Simulation summary

* delta3-molybdenum mononitride: revTPSS energy of formation -0.48 eV/atom; vs experimental value: MoN (phase not stated): formation enthalpy = -17 kcal/mol
* α-sodium vanadium trioxide: vdW-DF-cx energy of formation -2.38 eV/atom; vs experimental value: formation enthalpy = -1151 kJ/mol, or -2.3868 eV/atom (298 K)
* B1 caesium fluoride: HSEsol energy of formation -2.73 eV/atom; vs experimental value: formation enthalpy = -554.8 kJ/mol (298 K, thermochemical table)
* ScCo2 [Fd-3m]: DFT-HSE06 energy of formation -0.21 eV/atom; vs experimental value: formation enthalpy = -97.5 kJ/mol (give or take 0.022, by direct synthesis calorimetry)